MS-PBEl run on TaWSSe₃ (P3̄m1), Sb_{Se} (site 2 of 3), substituted fraction x = 1/18 (remark: doubtful: it includes the strain energy of another functional's geometry) finished: substitutional energy = 1.9 eV
DFT-HSE06 run on CaCu3Sn4O12 (Im-3), neutral Cu vacancy, 40-atom cell finished: calculated electronic gap between occupied and empty levels = 1.544 eV, net μ_spin per cell = 3 μB, maximum local spin moment = 0.752 μB
sX-LDA run on cubic LiI finished: calculated direct band gap = 4.743 eV; vs measured: optical gap = 5.94 eV (lowest exciton peak)
DFT-PBEsol run on Ta10Ga6C (P-31m), Ge substituting for Ga, 1 in 12 finished: substitutional energy = -0.5 eV
DFT-PBEsol run on Co₆Ga₅Ge(010) (Cmmm), t_film = 12.1 Å finished: work function Φ = 4.9 eV
DFT-PBEsol run on BaCaCdAs₂(100) (Cmc2₁), t_film = 4.4 Å finished: ionisation energy = 2.6 eV
r2SCAN+D3(BJ) run on HfTaV2S8 (P2/m) finished: cell length a = 5.756 Å, b lattice parameter = 3.411 Å, c lattice constant = 11.85 Å, ρ_calc = 5.123 g/cc, ⟨d_NN⟩ = 2.415 Å, angle β between the conventional lattice vectors a and c = 90.19 deg
DFT-HSE06 run on CaFeO2Cl (C2/m), (100) surface, 4.7 Å film (remark: not the ground state; doubtful: it includes the strain energy of another functional's geometry) finished: E_surf = 0.9 J/m²
r2SCAN+rVV10 run on ZrRhNiIn (F-43m), Cd substituting for In, 1 in 8 finished: D(E) averaged from about 0.4 eV below to about 0.4 eV above E_F = 0.737 states/eV per atom
rVV10 run on LuScS2Br2 (Pmm2) finished: directionally averaged hole effective mass (harmonic mean) = 0.577 m_0, G_VRH = 20.00 GPa, isotropic Young's modulus in the Voigt–Reuss–Hill (VRH) scheme = 48.80 GPa, polycrystalline Poisson's ratio ν (Hill average) = 0.220
DFT-HSE06 run on CrPtPd₆ (P4/mmm), V_{Pd}⁰ (site 1 of 2), 32 atoms/cell (remark: doubtful) finished: net μ_spin per cell = 8.695 μB
GW (G₀W₀@r2SCAN) run on Ca5MgS6 (C2/m), (010) surface, 5.9 Å film finished: calculated energy gap = 3.9 eV